First-principles data

| Formula | Space group | System | Functional | Remark | Result | lab value |
|---|---|---|---|---|---|---|
| Nb3Co | Pm-3n | on the lattice of Nb3Rh | DFT (r2SCAN) | - | average distance from each atom to its closest neighbor 2.650 angstrom; ⟨dNN⟩ (Co site, 12-fold coordination) 2.878 angstrom | - |
| RbKSe6At2 | R3 | - | DFT-PBEsol | doubtful | directionally averaged hole effective mass (harmonic mean) 0.789 mₑ | - |
| CoNiAgIr | No. 25 | -1% uniaxial strain along [010] | hybrid DFT (HSE06) | - | average volume per atom 14.3 Å³ per atom | - |
| Sn2GeC5 | P3m1 | - | HISS | doubtful | calculated band-gap energy 0.43 eV | - |
| MnVCo6Ga4 | No. 12 | - | MACE-MPA-0 (machine-learned potential) | - | B0 178 GPa | - |
| TiRu2CN2 | P-3m1 | - | DFT-PBEsol | without LO-TO splitting | highest optical phonon frequency at Γ 514 cm⁻¹ | - |
| Fe4HfSi3 | No. 123 | - | DFT (r2SCAN) | - | near-Fermi-level density of states (DOS, window half-width ≈ 0.2 eV) 0.282 states/eV per atom | - |
| ZrPt2S2Se4 | No. 12 | - | r2SCAN+D3(BJ) | - | calculated smallest valence-to-conduction band gap at the same k-point 1.136 eV | - |
| K2LiAs | R3m | - | optB88-vdW | doubtful: it relaxed to a cell whose proportions differ from the given one's by over 8% | lowest optical phonon frequency at Γ (imaginary shown as negative) 103.9 cm⁻¹ | - |
| Co2NiAl3 | No. 123 | - | HISS | - | near-Fermi-level density of states (DOS, window half-width ≈ 0.4 eV) 0.216 states/eV per atom | - |
| BaN2 | No. 15 | - | DFT (r2SCAN) | - | average volume per atom 18.4 Å³ per atom | volume 18.37 Å³/atom (295 K, diffraction) |
| hexagonal Na3Sb | - | at 4 GPa | CHGNet 0.3.0 (machine-learned potential) | - | average volume per atom 25.4 Å³ per atom | Na3Sb (P63/mmc) at ambient pressure: volume 29.48 Å³/atom (diffraction) |
| Sn3Ge2C | No. 119 | -1% uniaxial strain along [001] | HSE12s | - | near-Fermi-level density of states (DOS, window half-width ≈ 0.2 eV) 0.047 states/eV per atom; energy relative to the unstrained structure 0.621 meV per atom; σ_uniaxial (tensile > 0) -0.883 GPa | - |
| Ti2Ni3 | No. 12 | on the lattice of Ti2Au3 | DFT (r2SCAN) | - | near-Fermi-level density of states (DOS, window half-width ≈ 0.2 eV) 0.873 states/eV per atom | - |
| Nb2WAu2 | No. 139 | - | DFT (r2SCAN) | - | near-Fermi-level density of states (DOS, window half-width ≈ 0.2 eV) 0.523 states/eV per atom; unscreened plasma energy averaged over polarisation directions 3.532 eV; ħω_p,ab 3.317 eV; intraband plasma frequency ωp (E ∥ c) 3.928 eV; bulk resistivity × MFP, directional mean 17.61 10⁻¹⁶ Ω m²; ρλ perpendicular to the c-axis 19.32 10⁻¹⁶ Ω m² | - |
| CuZn2AlTe4 | I-42m | - | DD-PBE0 | - | calculated smallest valence-to-conduction band gap at the same k-point 1.939 eV | - |
| InAl4PAs4 | No. 160 | - | DFT-PBEsol | without LO-TO splitting | highest optical phonon frequency at Γ 427 cm⁻¹ | - |
| CsRbLi2Te2 | P4mm | on the lattice of CsRbLi2Se2 | DFT (r2SCAN) | - | lowest optical phonon frequency at Γ (imaginary shown as negative) 58.56 cm⁻¹; direction-averaged optical dielectric constant 4.613; n∞ (orientational average) 2.148; optical anisotropy Δn (ne − no) -0.076 | - |
| IrPt3Rh4 | No. 166 | - | DFT-PBEsol | - | near-Fermi-level density of states (DOS, window half-width ≈ 0.2 eV) 1.498 states/eV per atom | - |
| Na3AgCl3Br | No. 221 | - | r2SCAN+D3(BJ)-ATM | - | highest phonon frequency at q = 0 for the cell used in the calculation 218.5 cm⁻¹; energy of mixing ΔE_mix (reference states: Na4Cl3Br and Ag4Cl3Br, both in space group Pm-3m) 10.45 meV per atom | - |
| HfCrPt4 | No. 47 | - | hybrid DFT (HSE06) | not the ground state; doubtful | average volume per atom 16.0 Å³ per atom | - |
| Hg2ZnSSe2 | No. 44 | - | DFT-PBEsol | - | lowest optical phonon frequency at Γ (imaginary shown as negative) 22.91 cm⁻¹ | - |
| MgTe | No. 216 | - | PET-OMat-S (machine-learned potential) | without LO-TO splitting | highest optical phonon frequency at Γ 224 cm⁻¹ | MgTe (phase not stated): zone-centre TO phonon 235 cm⁻¹ (300 K, Raman spectroscopy) |
| CsK2YNb2O8 | P-3m1 | - | DFT-PBEsol | - | direction-averaged optical dielectric constant 3.317; n∞ (orientational average) 1.821; optical anisotropy Δn (ne − no) 0.014 | - |
| RaSrS2 | No. 166 | - | r2SCAN+D3(BJ) | - | direction-averaged optical dielectric constant 4.349; n∞ (orientational average) 2.085; optical anisotropy Δn (ne − no) 0.012 | - |
| Ta2V2W3 | No. 166 | - | SevenNet-0 (machine-learned potential) | - | Hill-averaged shear modulus GH 47.90 GPa; aggregate Young's modulus Y (VRH) 135.1 GPa; C11 308.5 GPa; C12 214.2 GPa; C13 215.4 GPa; C33 346.0 GPa | - |
| SrSnSe2 | No. 166 | - | DFT-PBEsol | doubtful | direction-averaged optical dielectric constant 9.544; n∞ (orientational average) 3.089 | - |
| M'-LuTaO4 | No. 13 | - | DFT (LDA) | - | energy relative to the C2/c phase -3.18 meV per atom | - |
| Mg6TiO8 | No. 225 | -0.75% uniaxial strain along [001] | SevenNet-0 (machine-learned potential) | - | energy relative to the unstrained structure 0.271 meV per atom; σ_uniaxial (tensile > 0) -1.125 GPa | - |
| AlGaSeS | No. 6 | - | rVV10 | - | average volume per atom 24.2 Å³ per atom | - |
| Cs2PtH4 | I4/mmm | - | DFT (LDA) | - | average volume per atom 21.8 Å³ per atom | - |
| CsAuF6 | No. 148 | - | DFT (r2SCAN) | - | unit-cell edge length a 7.866 angstrom; c-axis lattice parameter 7.973 angstrom; mass per unit volume 5.176 g/cc; average distance from each atom to its closest neighbor 2.060 angstrom; minimum distance from F to its nearest neighbors 1.911 angstrom; d_max from F to its first coordination shell 1.911 angstrom | a = 7.81 Å (powder XRD) |